First-principles data

According to DFT-PBE, K2CuSb (space group Cmcm) (-2% biaxial strain in the (001) plane) has a hole mass (harmonic mean over directions) of 1.262 m_e, an energy relative to the unstrained cell of 2.905 meV/atom and a mean in-plane stress, positive in tension of -0.681 GPa.
According to DFT-PBE, cubic K2SnCl6 (space group Fm-3m, cubic) has a lowest optical phonon at the zone centre (negative if imaginary) of -41.89 cm⁻¹.
According to GW (G0W0 from PBE), zinc-blende MgS has a calculated band gap of 5.14 eV.
At the r²SCAN+D3(BJ) level, rutile MgF2 (space group P42/mnm) (-1.2% biaxial strain in the (001) plane) shows a lowest optical phonon at the zone centre (negative if imaginary) of 66.24 cm⁻¹, a mean electronic relative permittivity of 1.959, a long-wavelength refractive index (mean over directions) of 1.400 and a birefringence (extraordinary less ordinary index) of 0.014. As measured, unstrained MgF2 (P42/mnm) has a size of the birefringence of 0.012 (single crystal, green light, optically positive). As measured, unstrained MgF2 (rutile, P42/mnm) has an electronic permittivity of 1.9 and a refractive index of 1.378.
According to MACE-MPA-0 (machine-learned potential), MoP (space group P6_3/mmc, hexagonal) has a volume of 14.2 Å³/atom. In the lab, MoP (P-6m2) shows a volume of 14.35 Å³/atom (diffraction).
According to PBE+U, Rb4NiO3 (space group P-1, triclinic) has a net moment of 0.25 μB/atom.
According to DFT-PBEsol, MnCoPd2 (space group Pmmm) has a density of states within about 0.2 eV of the Fermi level of 0.853 states/eV per atom, a mean Fermi velocity of 3.002 10⁵ m/s, a spin polarisation near the Fermi level of -62.53 % and a largest spin moment on one atom of 3.736 μB.
According to DFT (r2SCAN), wurtzite CdSe has a melting point of 1446 K. Measurements on CdSe (P63mc) find a melting point of 1512 K (maximum melting point, at 41 kPa).